DFT results

r2SCAN meta-GGA gives Ta2Nb2VN5 [P-6m2] a D(E) averaged from about 0.2 eV below to about 0.2 eV above E_F of 0.066 states/eV per atom.

MN12-SX predicts that copper niobium antimonide (CuNb2Sb3) [P-4m2, No. 115] (+0.75% uniaxial strain along [001]) has a D(E) averaged from about 0.2 eV below to about 0.2 eV above E_F of 0.393 states/eV per atom.

DFT-LDA gives PdAg3Zn4 intermetallic [P4/mmm, No. 123] a D(E) averaged from about 0.2 eV below to about 0.2 eV above E_F of 0.278 states/eV per atom.

WC gives BaLa intermetallic [P-3m1, No. 164] a D(E) averaged from about 0.2 eV below to about 0.2 eV above E_F of 1.726 states/eV per atom.

MS-B86bl gives C5Si3Ta2 [P3m1, No. 156] a D(E) averaged from about 0.2 eV below to about 0.2 eV above E_F of 0.296 states/eV per atom.

rev-vdW-DF2 predicts that rock-salt indium(II) selenide [Fm-3m, No. 225] has a D(E) averaged from about 0.2 eV below to about 0.2 eV above E_F of 0.515 states/eV per atom and a mean magnitude of the group velocity on the Fermi surface of 8.203 10⁵ m/s.

MS-B86bl gives indium bismuth selenide (In2BiSe) [R-3m, No. 166] a D(E) averaged from about 0.2 eV below to about 0.2 eV above E_F of 0.393 states/eV per atom and a mean magnitude of the group velocity on the Fermi surface of 8.978 10⁵ m/s.

GGA-PBEsol gives RhPt2Cu [Pmmm] (on the lattice of CoPt2Cu) a D(E) averaged from about 0.2 eV below to about 0.2 eV above E_F of 1.271 states/eV per atom and a mean magnitude of the group velocity on the Fermi surface of 2.773 10⁵ m/s.

HISS+SOC predicts that OP2Zr2 [C2/m, No. 12] (-3% biaxial strain in the (100) plane, other dimensions held) has a D(E) averaged from about 0.2 eV below to about 0.2 eV above E_F of 0.089 states/eV per atom, an energy difference ΔE with respect to the unstrained lattice of 31.03 meV per atom and an average in-plane normal stress (+ tensile, − compressive) of -9.360 GPa.

DFT-LDA predicts that TiSnSe4 [C2/m] (+2.4% biaxial strain in the (100) plane) has a D(E) averaged from about 0.2 eV below to about 0.2 eV above E_F of 0.434 states/eV per atom, an energy difference ΔE with respect to the unstrained lattice of 7.908 meV per atom and an average in-plane normal stress (+ tensile, − compressive) of 2.336 GPa.

vdW-DF2 gives magnesium calcium rhodium germanide (MgCaRh2Ge2) [P4mm, No. 99] a D(E) averaged from about 0.2 eV below to about 0.2 eV above E_F of 0.496 states/eV per atom.

OFR2 predicts that BaAgGa3 intermetallic [I4mm, No. 107] (+2.4% biaxial strain in the (001) plane, other dimensions held) has a D(E) averaged from about 0.2 eV below to about 0.2 eV above E_F of 0.433 states/eV per atom, an energy difference ΔE with respect to the unstrained lattice of 8.717 meV per atom and an average in-plane normal stress (+ tensile, − compressive) of 2.662 GPa.

GGA-PBEsol gives vanadium digermanide [P6222, No. 180] a D(E) averaged from about 0.2 eV below to about 0.2 eV above E_F of 0.625 states/eV per atom.

mBEEF predicts that Ni3Cu intermetallic [P4/mmm, No. 123] has a D(E) averaged from about 0.2 eV below to about 0.2 eV above E_F of 0.867 states/eV per atom, a mean magnitude of the group velocity on the Fermi surface of 3.320 10⁵ m/s, a spin polarisation in the vicinity of the Fermi level of -64.35 % and a maximum site-projected spin moment of 0.779 μB.

HSE06 hybrid DFT predicts that TiZn intermetallic [P4/mmm, No. 123] has a D(E) averaged from about 0.2 eV below to about 0.2 eV above E_F of 0.728 states/eV per atom and a mean magnitude of the group velocity on the Fermi surface of 3.473 10⁵ m/s.

r2SCAN meta-GGA predicts that rock-salt gallium monophosphide [Fm-3m, No. 225] has a D(E) averaged from about 0.2 eV below to about 0.2 eV above E_F of 0.514 states/eV per atom, a mean magnitude of the group velocity on the Fermi surface of 8.128 10⁵ m/s and an E − E_ZB of 504.2 meV per atom.

r2SCAN+SOC gives LaYBi2 intermetallic [R-3m, No. 166] (+1% biaxial strain in the (10-10) plane) a D(E) averaged from about 0.2 eV below to about 0.2 eV above E_F of 0.152 states/eV per atom, a mean magnitude of the group velocity on the Fermi surface of 6.005 10⁵ m/s, an energy difference ΔE with respect to the unstrained lattice of 1.961 meV per atom and an average in-plane normal stress (+ tensile, − compressive) of 0.918 GPa.

r2SCAN meta-GGA predicts that NiAu2Cu intermetallic [Pmmm, No. 47] has a D(E) averaged from about 0.2 eV below to about 0.2 eV above E_F of 0.483 states/eV per atom and a mean magnitude of the group velocity on the Fermi surface of 5.593 10⁵ m/s.

HSEsol predicts that Cu3AsSe4 [P-43m] (at 1.5 GPa) has a D(E) averaged from about 0.2 eV below to about 0.2 eV above E_F of 0.135 states/eV per atom.

HSE06 hybrid DFT predicts that V6AlGa intermetallic [Pm-3, No. 200] (on the lattice of V6AlSn) has a D(E) averaged from about 0.2 eV below to about 0.2 eV above E_F of 0.639 states/eV per atom, a spin polarisation in the vicinity of the Fermi level of -66.28 % and a maximum site-projected spin moment of 0.565 μB.

GGA-PBEsol gives ilmenite cobalt metatitanate a D(E) averaged from about 0.2 eV below to about 0.2 eV above E_F of 0.667 states/eV per atom, a spin polarisation in the vicinity of the Fermi level of -100 % and a maximum site-projected spin moment of 2.489 μB. Experimentally, it has an ordered moment of 3.08 μB (ilmenite, for Co, 1.5 K, neutron powder diffraction).

r2SCAN meta-GGA predicts that Sc2ZnIn intermetallic [P4/mmm, No. 123] (+2.25% shear strain between [100] and [001]) has a D(E) averaged from about 0.2 eV below to about 0.2 eV above E_F of 0.673 states/eV per atom, a mean magnitude of the group velocity on the Fermi surface of 3.157 10⁵ m/s, an energy difference ΔE with respect to the unstrained lattice of 2.377 meV per atom and a shear stress component of 1.668 GPa.

HSE06 hybrid DFT predicts that RhPt4Al5 intermetallic [P4/mmm, No. 123] has a D(E) averaged from about 0.2 eV below to about 0.2 eV above E_F of 0.303 states/eV per atom.

WC predicts that Pt3CuAl2 intermetallic [P3m1, No. 156] has a D(E) averaged from about 0.2 eV below to about 0.2 eV above E_F of 0.481 states/eV per atom.

optB86b-vdW gives NiCu2In intermetallic [P4/mmm, No. 123] (on the lattice of NiCu2Al) a D(E) averaged from about 0.2 eV below to about 0.2 eV above E_F of 0.425 states/eV per atom, a mean magnitude of the group velocity on the Fermi surface of 6.571 10⁵ m/s and a maximum site-projected spin moment of 0.000 μB.

r2SCAN meta-GGA predicts that CHfNTi [R3m, No. 160] (on the lattice of VTiCN) has a D(E) averaged from about 0.2 eV below to about 0.2 eV above E_F of 0.238 states/eV per atom, a mean magnitude of the group velocity on the Fermi surface of 8.045 10⁵ m/s, a Drude plasma energy ħω_p averaged over directions of 7.081 eV, an intraband plasma energy for polarisation parallel to the basal plane of 7.026 eV, a ħω_p,c of 7.190 eV and an orientationally averaged ρλ figure of merit of 8.596 10⁻¹⁶ Ω m².

HISS predicts that MgSc3Pd2 intermetallic [P4/mmm, No. 123] has a D(E) averaged from about 0.2 eV below to about 0.2 eV above E_F of 0.437 states/eV per atom, a modulus of rigidity (Hill average) of 45.96 GPa, an aggregate Young's modulus Y (VRH) of 116.1 GPa, a stiffness matrix element C11 of 161.7 GPa, a stiffness matrix element C12 of 66.95 GPa and a stiffness matrix element C13 of 49.40 GPa.

AM05 predicts that Hf5Cd [P4/mmm] (+2% uniaxial strain along [100]) has a D(E) averaged from about 0.2 eV below to about 0.2 eV above E_F of 1.177 states/eV per atom, an energy difference ΔE with respect to the unstrained lattice of 2.736 meV per atom and a σ (uniaxial, tension positive) of 2.077 GPa.

r2SCAN meta-GGA gives γ''-NbNi3 [I4/mmm] (+1% uniaxial strain along [001]) a D(E) averaged from about 0.2 eV below to about 0.2 eV above E_F of 0.397 states/eV per atom, a mean magnitude of the group velocity on the Fermi surface of 4.206 10⁵ m/s, an energy difference ΔE with respect to the unstrained lattice of 0.826 meV per atom and a σ (uniaxial, tension positive) of 2.189 GPa.

HSE06 hybrid DFT predicts that NbZr3 intermetallic [Pmm2, No. 25] (on the lattice of HfZr3) has a D(E) averaged from about 0.2 eV below to about 0.2 eV above E_F of 1.185 states/eV per atom and a mean magnitude of the group velocity on the Fermi surface of 3.910 10⁵ m/s.

HISS+SOC gives zirconium zinc nitride (Zr3ZnN) [Pm-3m, No. 221] (on the lattice of Ti3ZnN) a D(E) averaged from about 0.2 eV below to about 0.2 eV above E_F of 0.260 states/eV per atom.

r2SCAN meta-GGA gives In2SSi [R-3m, No. 166] a D(E) averaged from about 0.2 eV below to about 0.2 eV above E_F of 0.385 states/eV per atom and a mean magnitude of the group velocity on the Fermi surface of 8.150 10⁵ m/s.